Calculated properties

Task: estimate the GFN1-xTB (tight binding) result for AlGa$_5$P$_5$As in No. 8.
Answer: Hill-averaged shear modulus G$_H$ 30.47 GPa, E$_{VRH}$ 77.36 GPa, ν (Hill average) 0.270, calculated Vickers hardness (empirical relation) 4.601 GPa, polycrystalline longitudinal elastic wave velocity v$_l$ 5.221 km/s and transverse acoustic velocity v$_T$ in polycrystalline form 2.933 km/s

Q: What does PBE+D3 give for cubic antiperovskite PbCa$_3$O?
A: The Hill-averaged shear modulus G$_H$ is 46.57 GPa, the E$_{VRH}$ is 108.4 GPa, the elastic stiffness constant C$_{11}$ is 108.8 GPa, the elastic stiffness constant C$_{12}$ is 26.25 GPa and the elastic stiffness constant C$_{44}$ is 50.46 GPa.

Task: estimate the DFT-PBEsol result for In3AlAs4 in Pmm2.
Answer: Hill-averaged shear modulus G$_H$ 29.33 GPa, E$_{VRH}$ 75.59 GPa, ν (Hill average) 0.288, calculated Vickers hardness (empirical relation) 4.429 GPa, polycrystalline longitudinal elastic wave velocity v$_l$ 4.352 km/s and transverse acoustic velocity v$_T$ in polycrystalline form 2.373 km/s

Q: What does CHGNet 0.3.0 (machine-learned potential) give for Sr$_3$AsBi in No. 221?
A: The Hill-averaged shear modulus G$_H$ is 10.07 GPa, the E$_{VRH}$ is 26.81 GPa, the elastic stiffness constant C$_{11}$ is 66.13 GPa, the elastic stiffness constant C$_{12}$ is 6.73 GPa, the elastic stiffness constant C$_{44}$ is 3.87 GPa and the ν (Hill average) is 0.332.

Task: estimate the BLYP result for wurtzite GaSb in P63mc (remark: doubtful).
Answer: Hill-averaged shear modulus G$_H$ 24.71 GPa, E$_{VRH}$ 60.08 GPa, elastic stiffness constant C$_{11}$ 70.03 GPa, elastic stiffness constant C$_{12}$ 20.30 GPa, elastic stiffness constant C$_{13}$ 13.42 GPa and elastic stiffness constant C$_{33}$ 83.22 GPa
Experiment gives GaSb (F-43m) a shear modulus of 34.2 GPa (isotropic average of measured elastic constants) and a Young's modulus of 85 GPa (polycrystal, 298 K).

Q: What does PET-OMat-S (machine-learned potential) give for ScTaFeCo in P4mm?
A: The Hill-averaged shear modulus G$_H$ is 70.04 GPa, the E$_{VRH}$ is 180.6 GPa, the elastic stiffness constant C$_{11}$ is 260.4 GPa, the elastic stiffness constant C$_{12}$ is 92.65 GPa, the elastic stiffness constant C$_{13}$ is 93.50 GPa and the elastic stiffness constant C$_{33}$ is 210.2 GPa.

Task: estimate the GFN1-xTB (tight binding) result for rhodium metal.
Answer: Hill-averaged shear modulus G$_H$ 85.53 GPa, E$_{VRH}$ 223.6 GPa, elastic stiffness constant C$_{11}$ 297.8 GPa, elastic stiffness constant C$_{12}$ 141.1 GPa and elastic stiffness constant C$_{44}$ 90.70 GPa
Experiment gives it a shear modulus of 153 GPa, a Young's modulus of 370 GPa, a C11 of 413 GPa (fcc, 300 K), a C12 of 193.5 GPa (single crystal, 300 K) and a C44 of 184.1 GPa (single crystal, 300 K).

Task: estimate the PET-OMAD-S+D3(BJ) (machine-learned potential) result for SnSiC$_2$ in No. 186.
Answer: Hill-averaged shear modulus G$_H$ 100.9 GPa, E$_{VRH}$ 252.5 GPa, elastic stiffness constant C$_{11}$ 309.2 GPa, elastic stiffness constant C$_{12}$ 108.8 GPa, elastic stiffness constant C$_{13}$ 71.21 GPa and elastic stiffness constant C$_{33}$ 406.1 GPa

Task: estimate the PET-OMAD-S (machine-learned potential) result for Ge$_5$As$_3$ in No. 221.
Answer: Hill-averaged shear modulus G$_H$ 27.94 GPa and E$_{VRH}$ 74.90 GPa

Task: estimate the DFT-PBE result for wurtzite SiGe in No. 186.
Answer: Hill-averaged shear modulus G$_H$ 55.98 GPa, E$_{VRH}$ 134.2 GPa, elastic stiffness constant C$_{11}$ 157.8 GPa, elastic stiffness constant C$_{12}$ 38.96 GPa and elastic stiffness constant C$_{13}$ 23.26 GPa

Task: estimate the Stillinger-Weber (force field) result for Hg$_2$ZnSTe$_2$ in No. 156.
Answer: Hill-averaged shear modulus G$_H$ 17.62 GPa, E$_{VRH}$ 47.44 GPa, elastic stiffness constant C$_{11}$ 72.42 GPa, elastic stiffness constant C$_{12}$ 38.38 GPa, elastic stiffness constant C$_{13}$ 39.04 GPa and elastic stiffness constant C$_{33}$ 87.10 GPa

Q: What does MACE-MPA-0 (machine-learned potential) give for GaInBi$_2$O$_6$ in No. 187?
A: The Hill-averaged shear modulus G$_H$ is 44.75 GPa, the E$_{VRH}$ is 120.8 GPa, the elastic stiffness constant C$_{11}$ is 174.7 GPa, the elastic stiffness constant C$_{12}$ is 110.4 GPa, the elastic stiffness constant C$_{13}$ is 113.1 GPa and the elastic stiffness constant C$_{33}$ is 188.1 GPa.

Q: What does PET-MAD-S 1.6 (machine-learned potential) give for NbTaHf$_2$N$_4$ in No. 156 (ordered P3m1 structure with 10% unlike-atom pairs)?
A: The Hill-averaged shear modulus G$_H$ is 181.3 GPa, the E$_{VRH}$ is 436.3 GPa, the elastic stiffness constant C$_{11}$ is 493.5 GPa, the elastic stiffness constant C$_{12}$ is 146.3 GPa, the elastic stiffness constant C$_{13}$ is 94.19 GPa and the elastic stiffness constant C$_{33}$ is 548.1 GPa.

Task: estimate the DFT-PBEsol result for Pb$_3$La in No. 221 (constrained to the LaSn$_3$ lattice).
Answer: Hill-averaged shear modulus G$_H$ 35.83 GPa, E$_{VRH}$ 94.15 GPa, elastic stiffness constant C$_{11}$ 114.6 GPa, elastic stiffness constant C$_{12}$ 69.25 GPa, elastic stiffness constant C$_{44}$ 48.69 GPa and ν (Hill average) 0.314

Q: What does LDA+U give for H4MgZnO4 in C2/m?
A: The Hill-averaged shear modulus G$_H$ is 47.36 GPa, the E$_{VRH}$ is 117.6 GPa and the ν (Hill average) is 0.242.

Task: estimate the DFT-PBEsol result for Ga$_3$P$_2$As in No. 44 (constrained to the In$_3$P$_2$As lattice) (remark: doubtful).
Answer: Hill-averaged shear modulus G$_H$ 33.06 GPa, E$_{VRH}$ 65.35 GPa, ν (Hill average) -0.012, polycrystalline longitudinal elastic wave velocity v$_l$ 4.235 km/s, transverse acoustic velocity v$_T$ in polycrystalline form 3.012 km/s and Debye temperature from elastic constants 326.7 K